Simulation summary

PBE0 run on MgScAlTe4 (I-4) finished: calculated Eg (direct) = 3.242 eV
HSE06 run on Ba₄BiI₅ (Immm) finished: calculated Eg (direct) = 1.877 eV
MS2 run on bcc SF₆ (Im3̄m), external pressure of 6 GPa finished: calculated Eg (direct) = 7.780 eV
LDA run on anti-CdCl2-type Cs2O (R-3m), +3% biaxial strain in the (0001) plane, other dimensions held finished: calculated Eg (direct) = 1.253 eV; vs measured: unstrained Cs2O (R-3m): smallest direct gap = 2.2 eV (powder, 4.2 K, optical absorption)
TASK run on CsMg₃ZnPAs₂ (Pmm2) finished: calculated Eg (direct) = 2.217 eV
HSE06+D3 run on CS14 (R-3m) finished: calculated Eg (direct) = 3.775 eV
TASK run on Pb₂ScBiO₆ (Fm3̄m) finished: calculated Eg (direct) = 3.152 eV
evGW0@PBEsol run on Li₂CdSiSe₄ (Pmn2₁) finished: calculated Eg (direct) = 3.344 eV, median optical excitation energy = 7.311 eV
HSE06 run on Rb₂LaInO₄ (P2/m) finished: calculated Eg (direct) = 3.602 eV, harmonic average of the effective mass of holes over crystal directions = 1.443 m_e
AM05 run on SrTiO₃ (Amm2) finished: calculated Eg (direct) = 2.271 eV; vs measured: SrTiO3 (cubic perovskite, Pm-3m): smallest direct gap = 3.75 eV
DD-RSH-CAM run on C4H12Ag2N4O8Pt (P21/c) finished: calculated Eg (direct) = 5.447 eV
r2SCAN+D3(BJ) run on C₆Cl₄S₄ (P2₁/c) finished: calculated Eg (direct) = 1.233 eV
PBEsol run on CsSbF₄ (C2) finished: calculated Eg (direct) = 4.293 eV
HSE06 run on ScGaN₂ (P3m1), external pressure of 6 GPa finished: calculated Eg (direct) = 3.560 eV
TM run on Ga₅AlP₄Sb₂ (Pmm2) finished: calculated Eg (direct) = 0.464 eV
TASK run on AlPS₂Se₂ (P1) finished: calculated Eg (direct) = 2.903 eV
HSE06+D3 run on O1-NiO₂ (P3̄m1), sheared by +1.12% between the [112̄0] and [11̄00] axes finished: calculated Eg (direct) = 2.821 eV, elastic strain energy = 0.625 meV atom⁻¹, shear stress σs = 1.768 GPa
HSE06 run on Cs₂SnCl₂At₂ (I4/mmm) finished: calculated Eg (direct) = 2.125 eV, harmonic average of the effective mass of holes over crystal directions = 0.339 m_e
TASK run on tetragonal BaTiO₃ finished: calculated Eg (direct) = 2.989 eV; vs measured: smallest direct gap = 3.05 eV (tetragonal, single crystal, 298 K, from k^2 extrapolation, optical absorption edge)
HSE06 run on Ge3O4 (Pbam) finished: calculated Eg (direct) = 2.368 eV
r²SCAN run on MgHfO₃ (P4mm) finished: calculated Eg (direct) = 2.986 eV
r²SCAN run on InGa₃P₄ (P3m1) finished: calculated Eg (direct) = 1.261 eV
LC-ωPBE run on SrCaW₂O₈ (I4̄) finished: calculated Eg (direct) = 11.58 eV
HSE06 run on 9R-BaGeO₃ finished: calculated Eg (direct) = 3.967 eV, G_VRH = 73.27 GPa, Young's modulus (Voigt–Reuss–Hill average) = 184.2 GPa, elastic stiffness constant C11 = 231.0 GPa, elastic stiffness constant C12 = 79.03 GPa, elastic stiffness constant C13 = 47.45 GPa